| formula | space group | case | observed | functional | remark | cell volume per atom [Å^3/atom] |
|---|---|---|---|---|---|---|
| Zr₂TiS₃H₃I₃ | Cm, No. 8 | - | - | r2SCAN+D3(BJ) | - | 18.9 |
| ZrAg4 | I4/m | - | - | HISS | - | 18.1 |
| TaRu₅ | P-62m, No. 189 | - | - | PBEsol | - | 14.0 |
| Zr8Sn3Ge | P422 | - | - | r²SCAN | - | 22.2 |
| ordered Mg₀.₅Cd₀.₅S | I4₁/amd, No. 141 | - | - | PET-OMAD-S (machine-learned potential) | - | 18.7 |
| TiGaSi | Cmcm, No. 63 | under biaxial strain of -1.2% in the (001) plane | - | HISS | - | 14.3 |
| ordered CdS₀.₂₅Se₀.₇₅ | Pmn2₁, No. 31 | - | - | r²SCAN | - | 28.0 |
| ordered Hg₀.₂₅Mg₀.₇₅S₀.₂₅Te₀.₇₅ | Amm2, No. 38 | - | - | vdW-DF2 | - | 34.0 |
| VIr₃ | Pm-3m, No. 221 | - | volume = 13.85 Å³/atom (diffraction) | PET-MAD-S 1.6 (machine-learned potential) | - | 13.9 |
| PbCdSnS3 | P3m1 | -1.5% biaxial strain in the (0001) plane | - | HSE06 | - | 23.4 |
| Ca₂AsPS₆ | R3, No. 146 | under biaxial strain of -1% in the (0001) plane | - | r2SCAN+D3(BJ) | - | 23.8 |
| zincblende MgTe | - | - | MgTe (P63mc): volume = 32.42 Å³/atom (diffraction) | SCAN | - | 33.6 |
| Ca₂FeO₂F₂ | I4/mmm, No. 139 | - | - | r2SCAN+rVV10 | - | 12.6 |
| CuHg₂GaTe₂S₂ | P1, No. 1 | - | - | PBEsol | - | 25.6 |
| quaternary Heusler MnCoNiSn | - | under biaxial strain of -0.5% in the (001) plane | - | HISS | - | 14.1 |
| L12 FePt₃ | Pm-3m, No. 221 | under biaxial strain of -1.6% in the (001) plane | unstrained FePt3 (Pm-3m): volume = 14.42 Å³/atom (diffraction) | PET-OMat-S (machine-learned potential) | not the ground state | 14.7 |
| ZrSe₃ | P2₁/m, No. 11 | [010] axis strained uniaxially by +1% | unstrained ZrSe3 (P21/m): volume = 23.89 Å³/atom (diffraction) | optPBE-vdW | - | 25.3 |
| TiNbZn₂ | P4/mmm, No. 123 | [100] axis strained uniaxially by -1% | - | OFR2 | - | 15.2 |
| NaScS₂ | R3m, No. 160 | - | - | PBEsol | - | 20.0 |
| half-Heusler MgPtSb | F-43m | - | - | HSE06 | - | 20.6 |
| gamma-InSe | - | at 1.5 GPa | - | PET-OMat-S+D3(BJ) (machine-learned potential) | - | 27.9 |
| LiCa2NS | P4/mmm | - | - | PET-MAD-S 1.6+D3(BJ) (machine-learned potential) | - | 17.3 |
| ordered TiMoSe₂.₅Te₁.₅ | P3m1, No. 156 | under biaxial strain of +2% in the (0001) plane | - | vdW-DF-cx | - | 23.7 |
| RhSi₂ | Fm-3m, No. 225 | - | - | PET-OMat-S (machine-learned potential) | - | 15.3 |
| AuGaTe₂ | I-42d, No. 122 | - | - | PET-MAD-S 1.6+D3(BJ) (machine-learned potential) | - | 29.5 |
| BaMgTe₂ | R3m, No. 160 | - | - | PBEsol | - | 32.8 |
| Zn₄SnTe₅ | R-3m, No. 166 | - | - | rev-vdW-DF2 | - | 25.9 |
| ordered Cs₁.₅Rb₀.₅Se | P-4m2, No. 115 | - | - | PET-OMAD-S (machine-learned potential) | - | 46.1 |
| B1 BaSe | - | - | volume = 35.94 Å³/atom (diffraction) | PBEsol+D3(BJ) | - | 34.2 |
| Ca₂Al₂Se₅ | Ima2, No. 46 | - | - | r2SCAN+D4 | - | 24.2 |
| Li2ZnPbO4 | I-42m | - | - | PBEsol | - | 12.2 |
| ordered Mg₀.₅Zn₀.₅O | P-6m2, No. 187 | - | - | r²SCAN | - | 11.2 |